DFT results

When Ca6Pt2N (C2/m, #12) is calculated with r²SCAN, the K_0 is 42 GPa.

We ran r²SCAN on the aluminum interstitial (Al_{i}) in Hf4N5 (I4/m, #87) and found that its binding energy of an extra aluminum atom to the host lattice is 1.46 eV, its insertion voltage V_ins (one Al atom added) is 0.49 V, its effective volume of one added aluminum atom is -4.3 Å3 and its ΔM_tot of the cell on adding one Al atom is 0.00 μ_B.

We ran r²SCAN on LuAg (Pm-3m, #221) and found that its mass density is 10.55 g/cm3, its crystal binding energy relative to isolated atoms is 3.90 eV atom⁻¹ and its electronic density of states at the Fermi level N(E_F) is 0.531 per eV per atom.

When PtTl (P63/mmc, #194) is calculated with r²SCAN, the formation energy per atom is -0.19 eV atom⁻¹.

We ran rev-vdW-DF2 on CdI2-type SiS2 (P-3m1) and found that its cell volume per atom is 18.2 Å³ per atom. As measured, SiS2 (I-42d) has a volume of 21.34 Å³/atom (diffraction).

When TiSiO4 (I41/amd) (no spin) is calculated with r²SCAN, the cell volume per atom is 9.7 Å³ per atom.

When BiGeTe3 (P-31m) is calculated with G0W0 from r²SCAN (with r²SCAN's spin-orbit coupling added), the theoretical minimum direct band gap (G0W0+SOC) is 0.36 eV and the theoretical offset of the smallest direct gap above the band gap in G0W0 with SOC is 0.00 eV.

We ran r²SCAN on RbCu2(SO4)2(OH)·H2O (Cm, #8) and found that its mass density is 3.65 g/cm3, its energy relative to competing phases is -4 meV atom⁻¹ and its crystal binding energy relative to isolated atoms is 4.11 eV atom⁻¹.

When K2Mg3SiP4 (Ibam, #72) is calculated with HSE06, the cell volume per atom is 24.6 Å³ per atom.

We ran r²SCAN+U on ErMn2O5 (Pbam) (remark: 4f levels left out) and found that its theoretical bandgap is 1.73 eV.

When NaInO (C2/m, #12) is calculated with optB86b-vdW, the mass density is 4.84 g/cm3, the energy relative to competing phases is 71 meV atom⁻¹ and the electronic density of states at the Fermi level N(E_F) is 0.09 per eV per atom.

We ran r²SCAN on CuInSeS (I212121, #24) and found that its mass density is 5.26 g/cm3, its energy relative to competing phases is 5 meV atom⁻¹ and its crystal binding energy relative to isolated atoms is 3.54 eV atom⁻¹.